Computed values

Q: What does PBE give for CdHgSeTe (R3m, No. 160) (remark: doubtful)?
A: The GH is 12.77 GPa, the E_Hill is 34.50 GPa, the elastic constant C11 is 59.56 GPa, the elastic constant C12 is 31.34 GPa, the elastic constant C13 is 25.17 GPa and the elastic constant C33 is 64.06 GPa.

Q: What does rev-vdW-DF2 give for 4H diamond (C) (P63/mmc)?
A: The GH is 521.7 GPa, the E_Hill is 1114 GPa, the elastic constant C11 is 1160 GPa, the elastic constant C12 is 93.34 GPa and the elastic constant C13 is 32.06 GPa.
In experiments on C (Fd-3m), the shear modulus is 535.7 GPa (295 K, Voigt-Reuss-Hill average of measured elastic constants). In experiments on C (diamond, Fd-3m), the Young's modulus is 1180 GPa (polycrystal, CVD diamond).

Task: estimate the PBE result for cubic hafnium(IV) oxide (Fm-3m, No. 225).
Answer: GH 113.0 GPa, E_Hill 295.0 GPa, elastic constant C11 563.8 GPa, elastic constant C44 66.21 GPa and Poisson's ratio (Hill) 0.305
When HfO2 (P21/c) is measured, the shear modulus is 109.2 GPa (powder, sonic resonance at room temperature). When HfO2 (monoclinic, P21/c) is measured, the Young's modulus is 246 GPa (ceramic, 298 K). When HfO2 (phase not stated) is measured, the Poisson's ratio is 0.2.

Task: estimate the MACE-MPA-0 (machine-learned potential) result for FeNi7 (Fm-3m, No. 225).
Answer: GH 96.43 GPa, E_Hill 250.4 GPa, elastic constant C11 286.4 GPa, elastic constant C12 167.0 GPa, elastic constant C44 133.0 GPa and Poisson's ratio (Hill) 0.298

Task: estimate the revPBE+D3(BJ) result for AlN (aluminium nitride) (Fm-3m, No. 225).
Answer: GH 256.6 GPa, E_Hill 584.6 GPa, elastic constant C11 495.0 GPa, elastic constant C12 157.6 GPa and elastic constant C44 339.9 GPa
Experimentally, AlN (P63mc) has a shear modulus of 128 GPa (isotropic average) and a Young's modulus of 340 GPa (98% AlN ceramic).

Q: What does MACE-MPA-0 (machine-learned potential) give for CuBe2As2 (P-3m1)?
A: The GH is 16.33 GPa, the E_Hill is 45.86 GPa, the elastic constant C11 is 114.8 GPa, the elastic constant C12 is 68.83 GPa, the elastic constant C13 is 59.03 GPa and the elastic constant C33 is 115.9 GPa.

Q: What does PBEsol give for AsIn4P3 (Cm, No. 8)?
A: The GH is 30.79 GPa, the E_Hill is 79.59 GPa, the Poisson's ratio (Hill) is 0.292, the Vickers hardness predicted by an empirical model is 4.650 GPa and the polycrystalline P-wave velocity is 4.583 km/s.

Q: What does PET-OMat-S (machine-learned potential) give for L12 FePd3?
A: The GH is 65.55 GPa, the E_Hill is 170.9 GPa, the elastic constant C11 is 196.6 GPa, the elastic constant C12 is 119.5 GPa, the elastic constant C44 is 93.59 GPa and the Poisson's ratio (Hill) is 0.304.
As measured, FePd3 (Pm-3m) has a C11 of 206 GPa (L12 ordered (Cu3Au type), 80 K) and a C44 of 90 GPa (L12 ordered (Cu3Au type), 80 K).

Task: estimate the GFN1-xTB (tight binding) result for 3C-metallic silver.
Answer: GH 23.98 GPa, E_Hill 67.19 GPa, elastic constant C11 133.5 GPa, elastic constant C12 102.9 GPa, elastic constant C44 32.41 GPa and Poisson's ratio (Hill) 0.401
When Ag (Fm-3m) is measured, the shear modulus is 29 GPa (fcc), the Young's modulus is 83 GPa (fcc), the C11 is 124 GPa (fcc, 298 K), the C12 is 93 GPa (single crystal, 300 K), the C44 is 46.1 GPa (A1, single crystal, 298 K, adiabatic) and the Poisson's ratio is 0.379 (polycrystal, 291 K, worked).

Q: What does MACE-MPA-0 (machine-learned potential) give for AlInO3 (R3c, No. 161)?
A: The GH is 91.29 GPa, the E_Hill is 231.7 GPa, the elastic constant C11 is 344.4 GPa, the elastic constant C12 is 148.3 GPa, the elastic constant C13 is 84.76 GPa and the elastic constant C33 is 231.6 GPa.

Q: What does SevenNet-0 (machine-learned potential) give for Al3CoNi3Pt (Pm, No. 6)?
A: The GH is 51.84 GPa and the E_Hill is 141.1 GPa.

Task: estimate the PET-OMat-S (machine-learned potential) result for As4Sn3 (P6_3/m, No. 176).
Answer: GH 8.88 GPa, E_Hill 24.04 GPa, elastic constant C11 38.52 GPa, elastic constant C12 25.45 GPa, elastic constant C13 16.66 GPa and elastic constant C33 51.28 GPa

Task: estimate the PBEsol result for Ga2NP (P3m1, No. 156) (using the Al2NP cell parameters).
Answer: GH 57.45 GPa, E_Hill 150.5 GPa, elastic constant C11 201.5 GPa, elastic constant C12 98.05 GPa, elastic constant C13 77.59 GPa and elastic constant C33 284.5 GPa

Task: estimate the SevenNet-0+D3(BJ) (machine-learned potential) result for KLiBi2O6 (R3).
Answer: GH 46.94 GPa, E_Hill 119.0 GPa, elastic constant C11 146.1 GPa, elastic constant C12 53.32 GPa, elastic constant C13 56.50 GPa and elastic constant C33 140.8 GPa

Task: estimate the MACE-MPA-0 (machine-learned potential) result for Hf2MoN3 (I4/mmm, No. 139).
Answer: GH 110.5 GPa, E_Hill 296.2 GPa, elastic constant C11 468.7 GPa, elastic constant C12 265.8 GPa, elastic constant C13 192.5 GPa and elastic constant C33 538.3 GPa

Q: What does PET-OMat-S (machine-learned potential) give for inverse Heusler CoMn2Si (F-43m, No. 216)?
A: The GH is 115.0 GPa, the E_Hill is 291.9 GPa, the elastic constant C11 is 314.6 GPa, the elastic constant C12 is 159.4 GPa, the elastic constant C44 is 149.7 GPa and the Poisson's ratio (Hill) is 0.270.